{"compound": "CuPt-ordered In0.5Ga0.5P", "space_group": "No. 160", "system": "C_P defect (next to 3 Ga and 1 In), +1.5% (0001) biaxial strain ({111} of the parent cubic lattice), 1 out of 14 replaced", "method": "PET-OMAD-S (machine-learned potential)", "ΔE_sub [eV]": 3.4}
{"compound": "In2NP", "system": "(100) surface slab, approximately 8 Å thick, indexed in the unit cell of the ordered structure", "method": "r2SCAN+D4", "E_vac − E_VBM [eV]": 5.5}
{"compound": "Li2AgAl3O6", "space_group": "C2/m", "system": "neutral Li-on-Al antisite (site 1 of 2), 36-atom cell", "method": "SCAN", "remark": "doubtful", "M_tot per cell [Bohr magnetons]": 2}
{"compound": "ordered Hg0.25Zn0.75S(010)", "space_group": "No. 8", "system": "7.7 Å slab", "method": "GGA-PBEsol", "surface energy σ [J/m²]": 0.4}
{"compound": "Ge2N2O(010)", "space_group": "No. 36", "system": "11.7 Å slab", "method": "WC", "E_vac − E_VBM [eV]": 6.6}
{"compound": "Al2NP", "space_group": "C222", "system": "Se substituting for P, under +0.8% of biaxial strain in the (110) plane (on the ordered crystal's own axes), 1 in 8", "method": "r²SCAN", "density of states N(E) averaged over approximately EF ± 0.4 eV [states/eV per atom]": 0.057}
{"compound": "Ti2SnSi3O12", "space_group": "No. 1", "method": "r2SCAN+rVV10", "volume per atom [A^3/atom]": 15}
{"compound": "HfSnSSe3", "space_group": "P3m1", "system": "N substituting for S, 1 in 4", "method": "HSE06", "theoretical largest energy gap near the Fermi level [eV]": 0.664, "theoretical energy of the lowest unoccupied state relative to the highest occupied state [eV]": 0.000}
{"compound": "V6OsGe", "space_group": "Pm-3", "system": "Ga substituting for Ge, 1 in 4", "method": "GGA-PBE", "a-axis lattice constant [angstrom]": 4.775, "average distance from the dopant site to its 12 nearest neighbors [angstrom]": 2.686, "ΔV/V (per-atom volumes) [%]": 0.093}
{"compound": "NbS(11-20)", "space_group": "No. 187", "system": "6.5 Å slab", "method": "MS2", "E_vac − EF [eV]": 4.0}
{"compound": "α-PbF2", "space_group": "Pnma", "system": "(001) surface, 3.9 Å film", "method": "GGA-PBE", "E_vac − E_VBM [eV]": 6.8}
{"compound": "InGaPAs", "space_group": "No. 160", "system": "In_As[0] defect, 28 atoms/cell", "method": "GGA-PBEsol", "remark": "doubtful", "M_tot per cell [Bohr magnetons]": 0.283, "maximum site-projected spin moment [Bohr magnetons]": 0.060}
{"compound": "LiC", "space_group": "No. 71", "method": "PBE+D3(BJ)", "volume per atom [A^3/atom]": 11, "observed": "volume 11.99 Å³/atom (diffraction)"}
{"compound": "Cd2HgSTe2(010)", "space_group": "No. 44", "system": "6.7 Å slab", "method": "SCAN", "theoretical energy band gap [eV]": 1.2}
{"compound": "AgCuSn(001)", "space_group": "No. 139", "system": "6.4 Å slab", "method": "GGA-PBEsol", "remark": "doubtful: it includes the strain energy of another functional's geometry", "surface energy σ [J/m²]": 0.5}
{"compound": "face-centered cubic Ru", "method": "LDA", "volume per atom [A^3/atom]": 13, "observed": "Ru (P63/mmc): volume 13.55 Å³/atom (diffraction)"}